{"formula": "Pd₂InSn", "sg": "P4/mmm, No. 123", "xc": "r²SCAN", "crystal density [g/cm^3]": 9.952, "avg. NN distance rNN [angstrom]": 2.840, "a-axis lattice constant [angstrom]": 4.146, "lattice parameter c [angstrom]": 8.667, "⟨dNN⟩ (In site, 12-fold coordination) [angstrom]": 3.078}
{"formula": "Ag₁₂CuAu", "sg": "Cmmm, No. 65", "case": "ε_[100] = +0.5%, uniaxial", "xc": "r²SCAN", "distance from gold to the furthest atom in its first coordination sphere [angstrom]": 2.885}
{"formula": "Y₃GaO₆", "sg": "Cmc2₁, No. 36", "case": "ε_[100] = +2.4%, uniaxial", "xc": "GGA-PBEsol", "remark": "doubtful", "hole effective mass (harmonic mean over directions) [m_e]": 1.804}
{"formula": "SnGaF5", "sg": "C2/c", "xc": "SOGGA", "energy at which optical absorption first reaches 10 per micrometre [eV]": 3.910, "reflectance at 589 nm [%]": 8.425, "refractive index at 589 nm": 1.818, "extinction coefficient at 589 nm": 0.000, "refractive index at 193 nm": 1.764, "extinction coefficient at 193 nm": 0.905}
{"formula": "Ag₂InSeS₂", "sg": "Cc, No. 9", "case": "(001) biaxial strain, ε = +2%", "xc": "MACE-MPA-0 (machine-learned potential)", "atomic volume [Å³/atom]": 26.3}
{"formula": "Ca₂Fe₂Ge₂C", "sg": "C2/m, No. 12", "xc": "GGA-PBEsol", "heat of formation [eV atom⁻¹]": -0.44}
{"formula": "Mo₃S₅Se", "sg": "R3, No. 146", "case": "keeping the Sn₃S₅Se lattice", "xc": "r2SCAN+rVV10", "avg. NN distance rNN [angstrom]": 2.421, "⟨dNN⟩ (Mo site, 6-fold coordination) [angstrom]": 2.558}
{"formula": "Au₄Ge", "sg": "I4/m, No. 87", "case": "keeping the Au₄Sn lattice", "xc": "GGA-PBEsol", "electronic density of states near the Fermi level (within about 0.2 eV) [states/eV per atom]": 0.348}
{"formula": "Fe5Co4Ni", "sg": "P4/mmm", "xc": "r²SCAN", "magnetic moment [μB/atom]": 2.27, "measured": "Fe5Co4Ni (alloy, Im-3m): saturation moment per atom 2.126 μB (300 K, VSM saturation at room temperature)"}
{"formula": "ordered YAs₀.₅Sb₀.₅", "sg": "R3̄m, No. 166", "xc": "HSE", "electronic density of states near the Fermi level (within about 0.2 eV) [states/eV per atom]": 0.092}
{"formula": "ordered Sr₀.₅Ca₀.₅Y₂O₄", "sg": "F4̄3m, No. 216", "case": "(001) biaxial strain, ε = -2.4%", "xc": "HSE", "calculated band gap [eV]": 5.57}
{"formula": "ordered InSb₂O₄Br₀.₅Cl₀.₅", "sg": "I4/mmm, No. 139", "xc": "r²SCAN", "electron band mass [m_e]": 0.27}